| formula | symmetry | system | theory | remark | volume per atom [A^3/atom] | experiment |
|---|---|---|---|---|---|---|
| Fe2WMoTa4 | P4/mmm, No. 123 | 2/2 superlattice | r²SCAN | doubtful | 15.7 | - |
| Sn2Co4MnTi | P4/mmm, No. 123 | 1/1 superlattice | GGA-PBEsol | - | 13.2 | - |
| ζ-Nb4C3 | - | - | PET-OMat-S (machine-learned potential) | - | 12.7 | - |
| HfRbCsF4Br2 | Cm, No. 8 | 1/1 superlattice | HSE | doubtful: it relaxed to a cell whose proportions differ from the given one's by over 8% | 28.5 | - |
| BiFe2Sr2AsN | Cm, No. 8 | 1/1 superlattice | r²SCAN | not the ground state; doubtful | 20.4 | - |
| InAlAu2Hf4 | P4/mmm, No. 123 | 1/1 superlattice | PET-OMat-S (machine-learned potential) | - | 19.6 | - |
| PtW | Pmma, No. 51 | - | r²SCAN | - | 15.3 | - |
| Cr4AlGa | P4/mmm | 1 + 1 superlattice | PET-OMat-S (machine-learned potential) | - | 12.6 | - |
| Rh3Ir3Gd2C2 | R-3m, No. 166 | 2/2 superlattice | GGA-PBEsol | - | 14.4 | - |
| 4H-SiC | P6_3mc, No. 186 | - | PET-OMat-S (machine-learned potential) | - | 10.5 | SiC (27-layer polytype, R3m): volume 10.34 Å³/atom (diffraction) |
| Ga2HgNi3 | P4/mmm, No. 123 | - | r²SCAN | - | 13.1 | - |
| Ni2SrBaS6 | P-3m1, No. 164 | 2/2 superlattice | r²SCAN | - | 21.0 | - |
| Li2TiCrSe4 | P2/m | - | r²SCAN | - | 18.8 | - |
| Ti6NiPt | F4132 | 2 + 2 superlattice | PET-OMat-S (machine-learned potential) | - | 15.5 | - |
| rutile-type ZrO2 | - | - | GGA-PBEsol | - | 12.7 | ZrO2 (P21/c): volume 11.72 Å³/atom (diffraction) |
| InPdV4 | Cmmm, No. 65 | - | PET-OMAD-S (machine-learned potential) | - | 14.4 | - |
| NbKO3 | P4mm, No. 99 | - | HSE | - | 12.9 | volume 12.98 Å³/atom (diffraction) |
| Al3Ru2 | I4/mmm, No. 139 | - | GGA-PBEsol | - | 13.5 | - |
| PtPdSi | P4/nmm, No. 129 | 1/1 superlattice | AM05 | - | 15.1 | - |
| HgAuCsTe2 | Cmme, No. 67 | - | r²SCAN | - | 38.0 | - |
| In2AsP | P4/mmm, No. 123 | 1/1 superlattice | SOGGA | - | 21.2 | - |
| AsPTe2S4 | P1, No. 1 | 1/1 superlattice | GGA-PBEsol | - | 28.1 | - |
| CaIrPtSi2 | P4/nmm | - | HSE | - | 16.9 | - |
| Ag3Pt | Pm-3m, No. 221 | - | HSE | - | 16.9 | - |